Computed values

Within GGA-PBE, cubic Cs2AgSbCl6 is found to have a lattice constant a of 10.85 Å. Experimentally, it has a = 10.664 Å (single crystal, 213 K, single-crystal X-ray diffraction).